rev-vdW-DF2 gives chalcostibite CuSbS2 a formation energy of -0.3 eV/atom. Experiment gives it a formation enthalpy of -119 kJ/mol (298 K, EMF). DFT-r2SCAN gives the (1-10) surface plane of Fe2Ni11O14 (P-1) a surface energy of 1.2 J/m2. DFT-r2SCAN predicts that the (010) surface plane of FeLi3N2 (Ibam) (remark: may be polar) has a surface energy of 1.4 J/m2. DFT-HSE06 predicts that Sn4NbO6 (P21212) has a calculated band gap of 1.8 eV. a Pourbaix diagram (r2SCAN, with tabulated energies of ions and oxides) predicts that Ca5Ba3Na2B6N12 (P-1) (pH: 7) has a driving force to decompose in water at pH 7 and 1.23 V of 3.16 eV per atom, a share of its atoms other than O and H that dissolve or leave as gas at pH 7 and 1.23 V of 100 % and a volume of the solids with oxygen that it turns into at pH 7 and 1.23 V, over its own of 0.0. r2SCAN+rVV10 gives the (10-12) surface of Sc2HfN3 (P-3m1) a surface energy of 1.8 J/m2. DFT-r2SCAN gives Al4Cu9Ba (I4/mcm) a magnetic moment of 0.0 μB/atom. DFT-HSE06 gives BaRb2Si2Te2O12 (R-3) a calculated band gap of 5.1 eV. DFT-r2SCAN predicts that Ga10Ru12Ta3Ge (Amm2) has a volume of 14 Å³/atom. DFT-r2SCAN predicts that the (110) surface of Be2GaPN4 (I-4) has a surface energy of 3.0 J/m2. r2SCAN+rVV10 gives Nb2O5 (C2/m) a magnetic moment of 0.0 μB/atom. r2SCAN+rVV10 gives InZnSbTe (R3m) a shear modulus of 22 GPa and a Young's modulus of 58 GPa.